Calculated properties

Crystal  Space group  Case  Method  Remark  Total magnetic moment per atom [μB/atom]  measured
CrVTi3N5  #160  +2% biaxial strain in the (0001) plane, other dimensions held  r²SCAN  -  0.4  -
Co5NiGe3  #193  at 2 GPa  MS-B86bl  doubtful: the run may have ended in a false, metastable or unconverged electronic or spin state  0.3  -
VGaO3  P63/mmc  -  HSE06  -  0.4  -
Rh2CoFe5  #131  -  vdW-DF2  -  2.2  -
Cr2MnSiSe6  #146  -  r²SCAN  -  1.1  -
Hg5Cu4Mn  #123  +2.4% biaxial strain in the (001) plane  PBEsol  -  0.4  -
VMn2CoO6  #146  -  HSE06  doubtful  0.0  -
Ni3Pd  I4/mmm  spins ferromagnetic  PBEsol  -  0.6  Ni0.75Pd0.25 (alloy, Fm-3m): saturation moment per atom = 0.59 μB
α-TeVO4  -  +1.5% biaxial strain in the (100) plane  SCAN  -  0.2  -
Co7Mn  #225  +1% biaxial strain in the (110) plane  PBEsol  doubtful  1.7  -
NbTaFeO6  #8  spins up-up-down  HSE06  -  0.1  -
Cd3MnS3Se  Amm2  +1% biaxial strain in the (001) plane  TASK  -  0.6  -
MnO  Cm  -  N12  -  0.0  -
Ni4Pt4Mn3  #71  -  PBEsol  not the ground state  1.1  -
Sn2Co4Mo3  #164  +3.38% shear strain between [1-100] and [0001]  SCAN+rVV10  -  0.8  -
CsCl-type PuS  -  -  HSE06  -  3.0  -
Mn2C  #58  -  r2SCAN+SOC  -  1.5  -
cubic Laves phase Fe2Zr  -  -1% biaxial strain in the (001) plane  AM05  -  1.0  unstrained Fe2Zr (Fd-3m): saturation moment per atom = 1.153 μB (single crystal, 4.2 K, saturation magnetization)
SrRuTeO6  P312  -2.25% biaxial strain in the (0001) plane, other dimensions held  HSE06  -  0.2  -
Pb3MnS2Te2  #166  -  r²SCAN  -  0.6  -
Ni2Ru3Y  #191  on the lattice of YFe3Ni2  PBEsol  -  0.0  -
Al2FeV3C2  #156  +2% biaxial strain in the (0001) plane, other dimensions held  r²SCAN  -  0.2  -
Pt4Cr  #2  -3.6% biaxial strain in the (100) plane  PBEsol+SOC  -  0.0  -
Mn2PbF6  #162  spins ferromagnetic  LDA  -  1.1  -
Mn6ZnSnN2  P4/mmm  -  MS1  -  1.9  -
VZrTiTe6  #8  -  LDA  -  0.2  -
CoHfLiGe  #216  on the lattice of LiHfIrGe  HSE06  -  0.0  -
CrRuP  Pnma  -  rSCAN  -  0.0  -
Mn5Au6  #71  at 8 GPa  r²SCAN  -  0.4  -
Sr2CoO3Cl  P4/nmm  spins ferromagnetic  HSE06  doubtful: the run may have ended in a false, metastable or unconverged electronic or spin state  0.4  -
CuV4Te8  #216  -  PBEsol  -  0.5  -
Co2MgF6  #162  -  LDA  -  0.7  -